Computed values

DFT (PBEsol) gives Pd₈AgGe₂ (C2/m, #12) a volume of 15 Å³/atom. DFT-LDA gives Au₂AgSb (P4/mmm, #123) a volume of 19 Å³/atom. DFT (PBEsol) predicts that Zr₂PbP (P6₃/mmc, #194) has a volume of 21 Å³/atom. PET-OMat-S (machine-learned potential) predicts that CaCuTiH₆ (F4̄3m, #216) has a volume of 11 Å³/atom. r2SCAN meta-GGA gives BaCaAg₂As₂ (P3̄m1, #164) (+0.75% axial strain in the [112̄0] direction) a volume of 25 Å³/atom. DFT (PBEsol) predicts that C15 YbPt₂ has a volume of 18 Å³/atom. In the lab, it shows a volume of 16.75 Å³/atom (diffraction). DFT (PBEsol) gives Ca₃Nb₂TiO₉ (P3̄m1, #164) a volume of 12 Å³/atom. rev-vdW-DF2 predicts that VPt₂Se₃Te₃ (P3m1, #156) has a volume of 23 Å³/atom. DFT (PBEsol) predicts that HfSi₃O₈ (C2/m, #12) has a volume of 9 Å³/atom. DFT-LDA predicts that Cu₃NiTe₄ (P4̄3m, #215) has a volume of 22 Å³/atom. HSE06 hybrid DFT gives TaRu3 (Pm-3m) a volume of 14 Å³/atom. DFT (PBEsol) predicts that tetragonal strontium titanate (-0.75% biaxial strain parallel to (110)) has a volume of 12 Å³/atom. Experiment gives unstrained SrTiO3 (I4/mcm) a volume of 11.84 Å³/atom (diffraction). r2SCAN meta-GGA gives CaCu2O3 (Pmmn) a volume of 12 Å³/atom. GFN1-xTB (tight binding) gives silicon-III (+1.5% axial strain in the [110] direction) a volume of 20 Å³/atom. Experimentally, unstrained Si (Ia-3) has a volume of 18.26 Å³/atom (diffraction). DFT (PBEsol) predicts that TaMo₂ (Cmmm, #65) has a volume of 16 Å³/atom. r2SCAN meta-GGA predicts that TlGaF₆ (R3̄, #148) has a volume of 13 Å³/atom.